Calculated properties

With HSE03, we obtain for ordered MoS₀.₇₅Te₁.₂₅ (Cm) (-3.6% uniaxial deformation along [010]) a calculated band gap of 0.68 eV.
With PBEsol, we obtain for Sr2ZrTiO6 (Amm2) (at 6 GPa) a calculated band gap of 2.57 eV.
With revPBE, we obtain for Bi₂FeAlO₆ (P4/mmm) (P = 12 GPa) a calculated band gap of 0.00 eV.
When unstrained GeSe2 (amorphous) is measured, the optical gap is 2.2 eV (optical absorption). Calculations on cristobalite-like GeSe2 (I-42d) (-2.4% uniaxial strain along [100]) with PBEsol yield a calculated band gap of 1.24 eV.
With WC, we obtain for RuFeS₄ (P2/m) a calculated band gap of 0.71 eV.
When MoTe2 (P63/mmc) is measured, the band gap is 1.0 eV (2H). Calculations on 2H-molybdenum ditelluride (P6₃/mmc) with GW (G0W0 from LDA) yield a calculated band gap of 1.07 eV.
Calculations on an isolated sheet of ordered W₀.₅Mo₀.₅Se₂ (biaxially strained in plane by +3%) with HSE03 yield a calculated band gap of 1.62 eV.
Calculations on RbLiO (P6₃/mmc) with LDA yield a calculated band gap of 2.57 eV.